Ir-In-Ga compound Ir₂InGa (space group #123) by r²SCAN -> volume 15.3 Å^3/atom
Cd₂Mg₂SSe₃ (space group #156) by rMS-RPBEl -> volume 27.5 Å^3/atom
Mn-Al compound MnAl₅ (space group #38) by TM -> volume 14.0 Å^3/atom
Ga₂GeMgN₄ (space group #6) by mBEEF -> volume 11.5 Å^3/atom
rock-salt LaO (space group Fm-3m), -1.5% biaxial strain in the (001) plane by GGA-PBEsol -> volume 16.2 Å^3/atom
Ga₂O₃ (gallium oxide) (space group #148), under an applied pressure of 6 GPa by r2SCAN+D3(BJ) -> volume 9.8 Å^3/atom; vs experiment: Ga2O3 (C2/m) at ambient pressure: volume 10.44 Å³/atom (273 K, diffraction)
SSeW (space group #187) by HSE06+D3 -> volume 19.0 Å^3/atom
Cd₃PbSTe₃ (space group #156) by DFT-LDA -> volume 33.2 Å^3/atom
Nb-Ni compound NbNi (space group #129) by GGA-PBEsol -> volume 14.1 Å^3/atom
Nb-Pt compound NbPt (space group #38) by HSE -> volume 16.4 Å^3/atom
ZnO (zinc oxide), (112̄0) in-plane biaxial strain of +0.8% by Tersoff (force field) -> volume 11.9 Å^3/atom; vs experiment: unstrained ZnO (P63mc): volume 11.80 Å³/atom (diffraction)
Ti-In-Sn compound TiInSn (space group #63) by r²SCAN -> volume 20.7 Å^3/atom
KY₂F₇ (potassium yttrium fluoride) (space group #65) by SevenNet-0 (machine-learned potential) -> volume 17.7 Å^3/atom
LaYV₂O₈ (lanthanum yttrium vanadium oxide) (space group #119) by HSE -> volume 14.2 Å^3/atom
BiOSe (space group #139) by HSE -> volume 20.5 Å^3/atom
Rh-Cu-Al compound RhCu₂Al (space group #123) by MS-B86bl -> volume 12.6 Å^3/atom
AlB₃P₂Sb₂ (space group #156) by r²SCAN -> volume 17.1 Å^3/atom
Zr2Ti2GeSi (space group P4mm), +1% biaxial strain in the (001) plane by PET-OMat-S (machine-learned potential) -> volume 18.2 Å^3/atom
Hg₃SeTe₂ (space group #156) by vdW-DF-cx -> volume 33.3 Å^3/atom
WNb₃C₃ (tungsten niobium carbide) (space group #160) by MACE-MPA-0 (machine-learned potential) -> volume 12.2 Å^3/atom
AlAsInP (space group #160) by GFN1-xTB (tight binding) -> volume 23.7 Å^3/atom
V-Ag compound VAg₃ (space group #221) by r²SCAN -> volume 17.3 Å^3/atom
Mn-Al compound MnAl (space group #63) by HSE -> volume 15.6 Å^3/atom
Al₅AsInSb₅ (space group #156), (112̄0) in-plane biaxial strain of +3% by PET-MAD-S 1.6 (machine-learned potential) -> volume 30.6 Å^3/atom
Zr-Zn-Ag-In compound Zr₄ZnAg₃In₄ (space group #44) by HSE -> volume 20.4 Å^3/atom
CGaV₂ (space group #166) by DFT-LDA -> volume 11.4 Å^3/atom
HfZr₃Ga₄Sb₄ (hafnium zirconium gallium antimonide) (space group #107) by OFR2 -> volume 21.2 Å^3/atom
CaCl₂N₂ (space group #12), (001) in-plane biaxial strain of +1.6% by rVV10 -> volume 25.7 Å^3/atom
B27 SiTi by LAK -> volume 15.0 Å^3/atom
InAl2N3 (space group P-3m1), -0.8% uniaxial strain along [11-20] by optB88-vdW -> volume 9.9 Å^3/atom
Tl2ZrBr5I (space group I4mm) by GGA-PBEsol -> volume 33.9 Å^3/atom
BeGeNa₂S₃Se (space group #1) by GGA-PBEsol -> volume 21.2 Å^3/atom